r²SCAN predicts that Nb3VO8 (space group Pmmm) (uniaxially strained by -2.4% along [100]) has a magnetic moment of 0.2 Bohr magnetons per atom.
r²SCAN predicts that MgPt5Al4 (space group P4/mmm) has a lowest zone-centre optic mode frequency (negative when imaginary) of 42.67 cm-1.
HSE predicts that BiTaO4 (space group P2/c) (on the lattice of InTaO4) has an effective mass of electrons of 0.85 m₀.
SOGGA predicts that In4GaAsSb4 (space group Imm2) (+0.8% biaxial strain parallel to (001)) (remark: doubtful) has a strain-induced change in total energy of 0.732 meV per atom.
GLLB-SC gives Cd8Se3Te5 (space group P3m1) a calculated E_g^dir of 0.831 eV.
vdW-DF-cx predicts that Mn2Fe3Tl4 (space group P-3m1) (at 12 GPa) has a magnetic moment of 1.5 Bohr magnetons per atom.
GGA-PBEsol gives Ca3PSb (space group Pmmn) an effective mass of electrons of 0.40 m₀.
revTPSS gives Ni5CuAl4 (space group P4/mmm) (using the Ni5CuGa4 cell parameters) a mean density of states in a window of roughly ±0.2 eV centred on E_F of 0.465 states/eV per atom.
GGA-PBEsol predicts that Y4Co2Sn5 (space group C2/m) (+0.5% biaxial strain in the (010) plane) has a mean density of states in a window of roughly ±0.4 eV centred on E_F of 0.670 states/eV per atom, a strain-induced change in total energy of 0.550 meV per atom and an average in-plane normal stress (+ tensile, − compressive) of 0.729 GPa.
r²SCAN gives Ag3BiSe4 (space group Pmn2_1) a density of 6.229 g cm⁻³, an average nearest-neighbor distance of 2.624 Å, a length of lattice vector a of 8.521 Å, a unit cell dimension b of 7.486 Å, a lattice parameter c of 7.092 Å and a shortest interatomic distance involving Bi of 2.683 Å.
LDA predicts that HgZn5STe3Se2 (space group Pm) has a V/N of 25 Å3/atom.
PET-MAD-S 1.6 (machine-learned potential) predicts that Ge7Si2C (space group R3m) has a V/N of 20 Å3/atom.
GGA-PBEsol predicts that TaRh (space group P4/mmm) (remark: without LO-TO splitting) has a top zone-centre optical mode of 201 cm-1.
HSE gives Ba4Sr3MgSn4 (space group Pm) a density of 4.605 g cm⁻³, an average nearest-neighbor distance of 3.390 Å, a length of lattice vector a of 8.853 Å, a unit cell dimension b of 5.347 Å, a lattice parameter c of 9.993 Å and an angle between the a and c axes of the conventional cell of 91.55 °.
revM06 predicts that chalcopyrite zinc germanium phosphide (space group I-42d) (-1.5% biaxial strain parallel to (110)) has a calculated E_g^dir of 3.105 eV. In the lab, unstrained ZnGeP2 (chalcopyrite, I-42d) shows a smallest direct gap of 2.34 eV (298 K, at Gamma).
r2SCAN+rVV10 gives Pt3TeS3Se2 (space group P3m1) (-1% biaxial strain parallel to (0001)) a mean density of states in a window of roughly ±0.2 eV centred on E_F of 0.124 states/eV per atom.
PET-OMat-S (machine-learned potential) predicts that Ca2Ni3P (space group R-3m) (remark: without LO-TO splitting) has a top zone-centre optical mode of 251 cm-1.
SevenNet-l3i5 (machine-learned potential) gives Rb2CrCl2Br2 (space group I4/mmm) (using the Rb2MgCl2Br2 cell parameters) a K_0 of 13 GPa.
TPSS gives NbFeIrNi (space group Pmmm) (-4.5% biaxial strain in (001), no Poisson relaxation) a magnetic moment of 0.4 Bohr magnetons per atom.
rev-vdW-DF2 gives HfZrSeS5 (space group Pm) a K_0 of 41 GPa.
PET-OMAD-S (machine-learned potential) predicts that zinc sulphide (ZnS) (space group P3m1) (-1.6% biaxial strain parallel to (11-20)) has a V/N of 19 Å3/atom. Experimentally, unstrained ZnS (8-layer polytype, P63mc) has a volume of 19.71 Å³/atom (diffraction).
r2SCAN+SOC predicts that Sc5PdIn4 (space group P4/mmm) (remark: doubtful: it includes the strain energy of another functional's geometry) has a formation energy of -0.6 eV per atom.
MACE-MPA-0 (machine-learned potential) predicts that ZrPtGe2 (space group P4/nmm) has a V/N of 18 Å3/atom.
r²SCAN gives La3Si4Sn2 (space group C2/m) (using the La3Ga4Sn2 cell parameters) a mean density of states in a window of roughly ±0.2 eV centred on E_F of 0.525 states/eV per atom.
vdW-DF3-opt1 predicts that Ba2Cl3Br (space group P-3m1) has a reciprocal of the direction-averaged inverse hole effective mass of 1.061 m₀.
r²SCAN predicts that KMoBr6 (space group R-3m) has a magnetic moment of 0.1 Bohr magnetons per atom.
PET-MAD-S 1.6 (machine-learned potential) predicts that Ge7SiC4 (space group P3m1) has a lowest zone-centre optic mode frequency (negative when imaginary) of 50.88 cm-1.
r²SCAN gives Ir8Ni (space group I4/mmm) (+0.75% uniaxial strain along [100]) a mean density of states in a window of roughly ±0.2 eV centred on E_F of 1.050 states/eV per atom, a strain-induced change in total energy of 1.265 meV per atom and a tension-positive uniaxial stress of 3.813 GPa.
MACE-MPA-0 (machine-learned potential) predicts that Ta6MoW4Cu (space group Imm2) has a formation energy of -0.1 eV per atom.
GGA-PBEsol predicts that CdO (space group Pm-3m) has a mean density of states in a window of roughly ±0.2 eV centred on E_F of 0.293 states/eV per atom and an average v_F of 1.596 10⁵ m/s.
r2SCAN+rVV10 predicts that VCr7 (space group I4/mmm) has a V/N of 11 Å3/atom.
r2SCAN+D4 predicts that Au5Cu (space group P-62m) (remark: doubtful: it includes the strain energy of another functional's geometry) has a formation energy of 0.0 eV per atom.